Simulation summary

Ti3Ir2NiAl3 [P-62m, hexagonal], +4.5% biaxial strain in the (0001) plane
functional: DFT-PBEsol
remark: without LO-TO splitting
highest zone-center phonon frequency: 325 cm-1

Pb2Si3C3 [Pm, monoclinic]
functional: DFT-r2SCAN
volume: 16.4 Å³/atom

Mg4TeO7 [R3, rhombohedral]
functional: PET-OMAD-S (machine-learned potential)
volume: 12.2 Å³/atom

La2FeCoO6 [R-3]
functional: DFT-HSE06
lowest optical phonon at the zone centre (negative if imaginary): 45.26 cm⁻¹

OsRuFe2P8 [C2/m, monoclinic], +2% uniaxial strain along [001], other dimensions held
functional: SevenNet-0+D3(BJ) (machine-learned potential)
remark: without LO-TO splitting
highest zone-center phonon frequency: 408 cm-1

Mo3W3Pt2 [R32, rhombohedral]
functional: DFT-r2SCAN
volume: 15.6 Å³/atom

IrN2 [P21/c], +2.4% biaxial strain in the (010) plane
functional: DFT (LDA)
calculated band gap: 0.21 eV

Ta4WRe [P4/mmm, tetragonal]
functional: DFT-HSE06
formation energy: -0.28 eV/atom

LuRhAu2 [P4/mmm, tetragonal]
functional: DFT-r2SCAN
density: 15.96 g/cm³
mean distance to the nearest neighbour: 2.853 Å
lattice constant a: 4.035 Å
lattice constant c: 4.294 Å
mean distance from the Lu site to its 12 nearest neighbours: 2.915 Å

RbAgTe [P4/nmm, tetragonal]
functional: PET-OMAD-S (machine-learned potential)
elastic constant C44: 7.82 GPa
Poisson's ratio (Hill average): 0.289
longitudinal speed of sound in a polycrystal: 2.538 km/s
transverse speed of sound in a polycrystal: 1.383 km/s
elastic Debye temperature: 145.4 K

ZrVC [P21/m, monoclinic], on the lattice of NbVC
functional: DFT-HSE06
calculated band gap: 0.00 eV

trigonal barium disilicide
functional: DFT (LDA)
density of states within about 0.2 eV of the Fermi level: 0.369 states/eV per atom
mean Fermi velocity: 5.752 10⁵ m/s

Ru3Cu2Al5 [P2/m, monoclinic]
functional: DFT-PBEsol
remark: doubtful
density of states within about 0.2 eV of the Fermi level: 0.291 states/eV per atom

LaVO4 (lanthanum vanadate) [I41/a, tetragonal]
functional: DFT-HSE06
volume: 13.4 Å³/atom
measured: LaVO4 (P21/c): volume = 13.91 Å³/atom (diffraction)

Cs2O8IBr [I-4m2], +1% biaxial strain in the (001) plane
functional: DFT (LDA)
energy relative to the unstrained cell: 0.557 meV/atom
mean in-plane stress, positive in tension: 0.438 GPa

Pb3MgSe2Te2 [R3m, rhombohedral]
functional: r²SCANh+SOC
remark: doubtful: the step to a band edge, which was taken from another method's bands, may not hold here
calculated band gap: 0.57 eV

YZn2GaAl [Imm2, orthorhombic]
functional: rMS-RPBEl
density of states within about 0.2 eV of the Fermi level: 0.193 states/eV per atom

GaAl5Sb6 [C222]
functional: DFT-PBEsol
lowest optical phonon at the zone centre (negative if imaginary): 55.71 cm⁻¹
mean lattice thermal conductivity at 300 K: 30.65 W/(m K)
mean lattice thermal conductivity at 300 K with a single isotope of each element: 31.17 W/(m K)

quaternary Heusler MnCoNiSn [F-43m], -1% biaxial strain in the (001) plane
functional: DFT-PBEsol
volume: 13.1 Å³/atom

KN3 (potassium azide) [R-3m, rhombohedral]
functional: SCAN+rVV10
volume: 19.5 Å³/atom
measured: KN3 (I4/mcm): volume = 16.62 Å³/atom (diffraction)

Ga4AlP5 [R3m, rhombohedral]
functional: DFT-r2SCAN
lattice constant a: 3.859 Å
lattice constant c: 47.25 Å
density: 3.766 g/cm³
mean distance to the nearest neighbour: 2.362 Å

Na2ZnSnS4 [I-42m, tetragonal]
functional: DFT-PBEsol
hole mass (harmonic mean over directions): 1.555 m_e
shear modulus (Hill average): 7.89 GPa
Young's modulus (Hill average): 22.21 GPa
elastic constant C11: 46.10 GPa
elastic constant C12: 41.69 GPa

SnPb3 [P-4m2, tetragonal]
functional: DFT-r2SCAN
density of states within about 0.4 eV of the Fermi level: 0.229 states/eV per atom
highest zone-centre vibration of the computed cell: 138.8 cm⁻¹
energy of mixing from Sn and Pb in the Fd-3m structure: 21.57 meV/atom

SrAuSi [P-6m2, hexagonal]
functional: HSEsol
volume: 23.9 Å³/atom